First-principles data

Calculations on CaScTaCu2 in I-4m2 with PBEsol yield an atomic volume of 19.6 Å^3/atom. Calculations on Ti$_{2}$Pb in Cmcm with HISS yield a near-Fermi-level density of states (DOS, window half-width ≈ 0.4 eV) of 0.494 states/eV per atom. With PET-MAD-S 1.6 (machine-learned potential), we obtain for BaPtF in R$\bar{3}$m (remark: without LO-TO splitting) a highest phonon wavenumber at q = 0 (without LO–TO splitting) of 254 1/cm. Calculations on NbSbP2O10 in P4mm with r2SCAN+D3(BJ)-ATM yield an atomic volume of 11.6 Å^3/atom. Calculations on WTa$_{2}$S$_{2}$Se$_{4}$ in Cm with MS0 (remark: doubtful: it includes the strain energy of another functional's geometry) yield a formation energy from the elements of -0.78 eV/atom. Calculations on GaS in R-3m with HSE06+D3(BJ) yield a calculated VBM–CBM gap of 2.42 eV. Experimentally, GaS (3-layer polytype, R-3m) has a band gap of 2.55 eV (film, room-temperature photoluminescence). With rVV10, we obtain for H$_{5}$NBr$_{2}$ in Imm2 (at 4 GPa) (remark: without LO-TO splitting) a highest phonon wavenumber at q = 0 (without LO–TO splitting) of 3143 1/cm. With MACE-MPA-0 (machine-learned potential), we obtain for Rb$_{2}$CdO$_{2}$ in I4/mmm a bulk modulus B of 20 GPa. With r²SCAN, we obtain for InGa3As4 in Pmm2 (+1% biaxial strain in the (010) plane) (remark: without LO-TO splitting) a highest phonon wavenumber at q = 0 (without LO–TO splitting) of 260 1/cm. Calculations on Pd$_{2}$CuSn$_{2}$ in C2/m with HSE06 yield a near-Fermi-level density of states (DOS, window half-width ≈ 0.4 eV) of 0.235 states/eV per atom. With r2SCAN+rVV10, we obtain for Sc$_{2}$CoNi$_{5}$B$_{4}$ in Cmmm (remark: doubtful: the cell and its end members may not have kept one structure) an enthalpy of mixing ΔH$_{mix}$ from the P6/mmm end members ScCo$_{3}$B$_{2}$ and ScNi$_{3}$B$_{2}$ of -10.75 meV atom⁻¹. Calculations on VFe$_{2}$Ni in P4/mmm (at 2.5 GPa) with r²SCAN (remark: doubtful) yield a calculated VBM–CBM gap of 0.00 eV. With HSE06+BSE, we obtain for GaAsS4 in #82 (at 3 GPa) a ground-state direct-exciton binding energy of 0.417 eV and a BSE refractive index at 589 nm of 2.776. Calculations on In$_{4}$Co in I4/mmm with WC yield a near-Fermi-level density of states (DOS, window half-width ≈ 0.2 eV) of 0.650 states/eV per atom. With PET-MAD-S 1.6 (machine-learned potential), we obtain for Sc$_{2}$In$_{2}$S in R$\bar{3}$m (ε_[11$\bar{2}$0] = -0.5%, uniaxial) (remark: without LO-TO splitting) a highest phonon wavenumber at q = 0 (without LO–TO splitting) of 353 1/cm. Calculations on La2Co4AsP3 in Amm2 with r²SCAN yield a lowest q = 0 optical phonon frequency ν$_{opt}$ (minus sign if imaginary) of 98.39 1/cm.